{"compound": "ordered Hf0.5Ti0.5GeSi", "space_group": "F222", "method": "PET-MAD-S 1.6 (machine-learned potential)", "volume [Å³ per atom]": 15.9}
{"compound": "hexagonal LaCl3", "space_group": "P63/m", "method": "PBEsol", "lowest optical phonon at the zone centre (negative if imaginary) [cm⁻¹]": 83.20, "mean lattice thermal conductivity at 300 K [W/(m K)]": 2.369, "lattice thermal conductivity across the c axis at 300 K [W/(m K)]": 1.897, "lattice thermal conductivity along the c axis at 300 K [W/(m K)]": 3.311, "mean lattice thermal conductivity at 300 K with a single isotope of each element [W/(m K)]": 2.388}
{"compound": "B2 ScAg", "space_group": "Pm-3m", "system": "at 5 GPa", "method": "r2SCAN", "phonon-limited resistivity at 300 K [μΩ cm]": 17.7}
{"compound": "CsCl-type PdBe", "method": "PBEsol", "density of states within about 0.2 eV of the Fermi level [states/eV per atom]": 0.404, "mean Fermi velocity [10⁵ m/s]": 6.012, "shear modulus (Hill average) [GPa]": 71.75, "Young's modulus (Hill average) [GPa]": 191.4, "elastic constant C11 [GPa]": 261.0, "elastic constant C12 [GPa]": 158.0}
{"compound": "half-Heusler TiCoSb", "space_group": "F-43m", "system": "+2.4% biaxial strain in the (001) plane", "method": "PBEsol", "volume [Å³ per atom]": 17.0}
{"compound": "Na2Te (sodium telluride)", "space_group": "Fm-3m", "system": "at 4 GPa", "method": "PBEsol", "bulk modulus [GPa]": 36}
{"compound": "MoB2", "space_group": "P6/mmm", "system": "on the lattice of VB2", "method": "r2SCAN", "bulk modulus [GPa]": 500, "experiment": "MoB2 (P6/mmm): bulk modulus 317 GPa (powder, synchrotron XRD in a diamond anvil cell to 32.1 GPa)"}
{"compound": "zinc-blende BP", "space_group": "F-43m", "system": "at 2 GPa", "method": "PBEsol", "mean lattice thermal conductivity at 300 K [W/(m K)]": 540.2, "mean lattice thermal conductivity at 300 K with a single isotope of each element [W/(m K)]": 608.1, "experiment": "BP (zincblende, F-43m) at ambient pressure: thermal conductivity 4.6 W/(cm K)"}
{"compound": "A15 Nb3Sb", "system": "at 6 GPa", "method": "PBEsol", "remark": "doubtful", "density of states within about 0.2 eV of the Fermi level [states/eV per atom]": 0.455}
{"compound": "zinc-blende aluminium phosphide", "space_group": "F-43m", "method": "PBEsol", "Poisson's ratio (Hill average)": 0.275, "Vickers hardness (empirical estimate) [GPa]": 6.949, "longitudinal speed of sound in a polycrystal [km/s]": 7.931, "transverse speed of sound in a polycrystal [km/s]": 4.422, "elastic Debye temperature [K]": 536.1, "experiment": "microindentation hardness 5.5 GPa, Debye temperature 687 K (300 K)"}
{"compound": "TaWMoP3", "space_group": "P-6", "method": "PBEsol", "calculated band gap [eV]": 0.00}
{"compound": "germanium-I", "method": "GFN1-xTB (tight binding)", "volume [Å³ per atom]": 24.4, "experiment": "volume 22.64 Å³/atom (298 K, diffraction)"}